Re4S4Se3Te in P3m1 by LDA => density of states within about 0.4 eV of the Fermi level 0.785 states/eV per atom, largest spin moment on one atom 0.001 μB
double perovskite Ba2ZnMoO6 by PBE (remark: without LO-TO splitting) => top optical phonon 737 cm-1; vs lab value: highest zone-centre phonon 785 cm⁻¹ (powder, Raman)
HfGeO4 in Cmmm, -3% biaxial strain in the (001) plane by PBE => theoretical band gap 2.0 eV
Cs2Sn4Cl5Br5 in Cm, no. 8 by HSE06@PBE => theoretical band gap 3.8 eV